DFT results

FeHfCl6 (P-31c) was studied in PBEsol+DMFT at 600 K, paramagnetic, where its largest instantaneous local magnetic moment along one axis from DMFT equals 3.88 μ_B, its max. long-lived local moment mz (DMFT, PM phase) equals 3.9 μ_B and its DMFT band gap in the paramagnetic phase equals 2.0 eV.
Within PBEsol+DMFT at 600 K, paramagnetic, trirutile nickel tantalate is found to have a largest instantaneous local magnetic moment along one axis from DMFT of 1.91 μ_B, a max. long-lived local moment mz (DMFT, PM phase) of 1.9 μ_B and a DMFT band gap in the paramagnetic phase of 3.5 eV.
CsVBr3 (No. 194) was studied in PBEsol+DMFT at 600 K, paramagnetic, where its largest instantaneous local magnetic moment along one axis from DMFT equals 3.05 μ_B and its max. long-lived local moment mz (DMFT, PM phase) equals 3.0 μ_B.
Sr2NiMoO6 (I4/m) was studied in PBEsol+DMFT at 600 K, paramagnetic, where its largest instantaneous local magnetic moment along one axis from DMFT equals 1.89 μ_B, its max. long-lived local moment mz (DMFT, PM phase) equals 1.8 μ_B and its DMFT band gap in the paramagnetic phase equals 2.0 eV. As measured, Sr2NiMoO6 (I4/m) has a band gap of 2.1 eV (nanostructure, optical absorption).
Within PBEsol+DMFT at 600 K, paramagnetic, Na2FeO3 (No. 2) is found to have a largest instantaneous local magnetic moment along one axis from DMFT of 3.98 μ_B, a max. long-lived local moment mz (DMFT, PM phase) of 3.9 μ_B and a DMFT band gap in the paramagnetic phase of 0.8 eV.
Cu3(TeO3)2Br2 (No. 12) was studied in PBEsol+DMFT at 600 K, paramagnetic, where its largest instantaneous local magnetic moment along one axis from DMFT equals 0.95 μ_B and its long-time local moment from DMFT equals 0.9 μ_B.
Within PBEsol+DMFT at 600 K, paramagnetic, double perovskite Ca2CoWO6 is found to have a largest instantaneous local magnetic moment along one axis from DMFT of 2.88 μ_B, a max. long-lived local moment mz (DMFT, PM phase) of 2.8 μ_B and a DMFT band gap in the paramagnetic phase of 2.4 eV.
Within PBEsol+DMFT at 600 K, paramagnetic, nickel chromite (NiCr2O4) (No. 74) is found to have a largest instantaneous local magnetic moment along one axis from DMFT of 3.07 μ_B, a max. long-lived local moment mz (DMFT, PM phase) of 2.9 μ_B and a DMFT band gap in the paramagnetic phase of 2.6 eV. In experiments on NiCr2O4 (spinel, Fd-3m), the optical gap is 1.8 eV (ceramic, 298 K, direct-transition plot, UV-Vis absorption).
Within PBEsol+DMFT at 600 K, paramagnetic, CrMoO4 (Cmmm) is found to have a largest instantaneous local magnetic moment along one axis from DMFT of 3.10 μ_B, a max. long-lived local moment mz (DMFT, PM phase) of 2.9 μ_B and a DMFT band gap in the paramagnetic phase of 0.0 eV.
Within PBEsol+DMFT at 600 K, paramagnetic, serrabrancaite (MnPO4·H2O) is found to have a largest instantaneous local magnetic moment along one axis from DMFT of 4.00 μ_B, a max. long-lived local moment mz (DMFT, PM phase) of 3.9 μ_B and a DMFT band gap in the paramagnetic phase of 2.7 eV.
LiMnTiO4 (No. 15) was studied in PBEsol+DMFT at 600 K, paramagnetic, where its largest instantaneous local magnetic moment along one axis from DMFT equals 3.96 μ_B, its max. long-lived local moment mz (DMFT, PM phase) equals 3.9 μ_B and its DMFT band gap in the paramagnetic phase equals 1.3 eV.
CaNiPt3O8 (No. 166) was studied in PBEsol+DMFT at 600 K, paramagnetic, where its largest instantaneous local magnetic moment along one axis from DMFT equals 1.92 μ_B, its max. long-lived local moment mz (DMFT, PM phase) equals 1.9 μ_B and its DMFT band gap in the paramagnetic phase equals 2.3 eV.